Calculated properties

When potassium silver iodide (K₅AgI₄) [I4/mmm] is calculated with r2SCAN+rVV10, the cell volume per atom is 42.5 Å^3/atom.
When CuAu-I ordered GaInAs₂ [P-4m2] is calculated with hybrid DFT (HSE06), the cell volume per atom is 25.6 Å^3/atom.
We ran r2SCAN+rVV10 on the Li-Sr-Sn compound LiSr₃Sn [Cmcm] and found that its cell volume per atom is 37.2 Å^3/atom.
We ran DFT (r2SCAN) on molybdenum iron boride (MoFe₂B₄) [Immm] and found that its cell volume per atom is 8.4 Å^3/atom. Measurements on it find a volume of 8.47 Å³/atom (diffraction).
We ran DFT (r2SCAN) on Nb2V2C3 [C2/m] and found that its cell volume per atom is 11.4 Å^3/atom.
When hexagonal GaPtMn is calculated with DFT (r2SCAN), the cell volume per atom is 15.1 Å^3/atom. Experiment gives it a volume of 15.08 Å³/atom (diffraction).
We ran DFT (r2SCAN) on magnesium platinum gallium germanide (Mg₄Pt₂GaGe) [P4/mmm] and found that its cell volume per atom is 16.5 Å^3/atom.
We ran DFT (r2SCAN) on cesium indium oxide (CsIn₃O₅) [Pnma] and found that its cell volume per atom is 15.7 Å^3/atom.
When platinum indium telluride (Pt₂InTe₃) [P-3m1] is calculated with DFT (r2SCAN), the cell volume per atom is 25.6 Å^3/atom.
When holmium platinum arsenide (HoPtAs) [P6₃/mmc] is calculated with DFT (r2SCAN), the cell volume per atom is 19.8 Å^3/atom.
We ran r2SCAN+rVV10 on wittichenite Cu₃BiS₃ and found that its cell volume per atom is 18.6 Å^3/atom. Experiment gives it a volume of 19.26 Å³/atom (diffraction).
We ran DFT (r2SCAN) on Y2GaTe [Cmcm] and found that its cell volume per atom is 26.5 Å^3/atom.